First-principles data

Calculations on Ni$_{4}$In$_{7}$Sb in R3m ((0001) in-plane biaxial strain of +1.2%) with DFT (PBE) yield a near-Fermi-level density of states (DOS, window half-width ≈ 0.4 eV) of 0.465 states/eV per atom, a strain-induced change in total energy of 1.850 meV/atom and a mean in-plane stress σ$_{∥}$ (positive = tensile) of 1.302 GPa. Calculations on MgMnF4 in Cmmm (+1% uniaxial strain along [010]) with DFT (PBE) yield a maximum local spin moment of 4.480 Bohr magnetons, a strain-induced change in total energy of 0.277 meV/atom and a uniaxial stress σ (positive in tension) of 1.348 GPa. With revPBE, we obtain for c-boron nitride (external pressure of 6 GPa) a m$_{e}$* of 0.39 m_0. Calculations on Hf$_{2}$TiTaO$_{8}$ in P2 with DFT (PBEsol) yield a density ρ of 7.560 g cm⁻³, a mean nearest-neighbor separation of 1.997 Å, a unit cell dimension a of 5.573 Å, a lattice parameter b of 5.568 Å, a length of lattice vector c of 5.765 Å and a conventional unit-cell parameter β of 118.8 degrees. With rev-vdW-DF2, we obtain for 2H-tungsten(IV) telluride a volume of 25.7 Å³/atom. Calculations on fluorite-type germanium(IV) oxide with DFT (PBE) yield a density ρ of 6.147 g cm⁻³, a mean nearest-neighbor separation of 2.094 Å, a unit cell dimension a of 4.835 Å and a minimum nearest-neighbour distance for Ge of 2.094 Å. As measured, GeO2 (amorphous) has a density of 3.65 g/cm³ (293 K). With LDA (VWN), we obtain for Cu$_{2}$AuAg in Pmm2 (+1% biaxial strain in (001), no Poisson relaxation) (remark: doubtful) a near-Fermi-level density of states (DOS, window half-width ≈ 0.2 eV) of 0.291 states/eV per atom. With r2SCAN meta-GGA, we obtain for TiGeSi in F222 an enthalpy of formation of -0.44 eV per atom. With MACE-MPA-0 (machine-learned potential), we obtain for a two-dimensional (2D) nanosheet of Ge$_{2}$SSe (remark: doubtful: it relaxed to a cell whose proportions differ from the given one's by over 8%) an in-plane ⟨Y$_{2D}$⟩ of 23.15 N/m. Calculations on GeSi$_{3}$ in P$\bar{4}$m2 ((100) in-plane biaxial strain of +3%) with MACE-MPA-0 (machine-learned potential) (remark: without LO-TO splitting) yield a highest-frequency Γ mode without LO–TO splitting of 381 cm-1. Measurements on Si0.75Ge0.25 (diamond-type random alloy, Fd-3m) find a highest zone-centre phonon of 502 cm⁻¹ (film, 300 K, Raman scattering). With rVV10, we obtain for KCd$_{4}$As$_{3}$ in R$\bar{3}$m a near-Fermi-level density of states (DOS, window half-width ≈ 0.2 eV) of 0.041 states/eV per atom. Calculations on B2 RhAl in Pm-3m with DFT (PBEsol) yield a density ρ of 8.211 g cm⁻³, a mean nearest-neighbor separation of 2.574 Å, a unit cell dimension a of 2.973 Å and a mean distance d$_{avg}$ of the 8 nearest atoms from the Rh site of 2.574 Å. Experiment gives it a density of 8.1 g/cm³ (X-ray) and a = 2.98 Å (CsCl type). With SCAN, we obtain for a two-dimensional (2D) nanosheet of TiPt$_{2}$S$_{2}$Se$_{4}$ (uniaxial strain ε$_{xx}$ = -2%, x ∥ shortest lattice vector) a calculated E$_{g}$ of 0.79 eV. With PBE+D3(BJ), we obtain for HfZrSe$_{2}$Te$_{2}$ in Pm (-0.8% strain applied along the [001] axis) a unit cell dimension a of 6.370 Å, a lattice parameter b of 3.805 Å, a length of lattice vector c of 6.525 Å, a density ρ of 7.170 g cm⁻³, a mean nearest-neighbor separation of 2.730 Å and a min. Hf–1NN distance of 2.643 Å. Calculations on MgCdSTe in R3m (-1% biaxial strain in the (11-20) plane) with CHGNet 0.3.0 (machine-learned potential) yield a strain-induced change in total energy of 0.759 meV/atom and a mean in-plane stress σ$_{∥}$ (positive = tensile) of -0.368 GPa. With DFT (PBEsol), we obtain for InGaNAs in Cm a density ρ of 5.689 g cm⁻³, a mean nearest-neighbor separation of 2.139 Å, a unit cell dimension a of 18.16 Å, a lattice parameter b of 3.903 Å, a length of lattice vector c of 6.900 Å and a conventional unit-cell parameter β of 101.7 degrees. Calculations on Li2AgAl in F-43m with LAK yield a near-Fermi-level density of states (DOS, window half-width ≈ 0.2 eV) of 0.312 states/eV per atom and an avg. Fermi velocity v$_{F}$ of 10.49 10⁵ m/s. Calculations on CsFe$_{2}$SiAs in I4mm (spin polarisation off) with DFT (PBE) (remark: doubtful: it includes the strain energy of another functional's geometry) yield an energy relative to the ferromagnetically initialized state of 54.18 meV per Fe atom. With r²SCAN+rVV10, we obtain for 3R-moly disulfide in R3m a volume of 18.0 Å³/atom. In the lab, it shows a volume of 17.73 Å³/atom (diffraction). With PET-OMat-S+D3(BJ) (machine-learned potential), we obtain for InGaSe$_{2}$ in R3m (remark: without LO-TO splitting) a highest-frequency Γ mode without LO–TO splitting of 260 cm-1. Calculations on In$_{2}$GaAlO$_{6}$ in P$\bar{6}$m2 (-2.25% biaxial strain in (0001), no Poisson relaxation) with GW (G0W0@PBE) yield a calculated minimum direct band gap of 4.294 eV. Calculations on a sheet of Bi2Te3 (+2.25% biaxial strain in its plane) with PET-OMAD-S (machine-learned potential) yield a strain-induced change in total energy of 5.624 meV/atom and an average in-plane stress (tensile positive) of 1.167 N/m. With DFT (PBEsol), we obtain for MoO$_{2}$ (molybdenum(IV) oxide) in Fm$\bar{3}$m (remark: doubtful: it includes the strain energy of another functional's geometry) an energy difference ΔE vs. the rutile-type polymorph of 60.88 meV/atom. With DFT (PBE), we obtain for Co$_{2}$Ni$_{2}$PbGe in P3m1 (external pressure of 10 GPa) a near-Fermi-level density of states (DOS, window half-width ≈ 0.2 eV) of 0.812 states/eV per atom.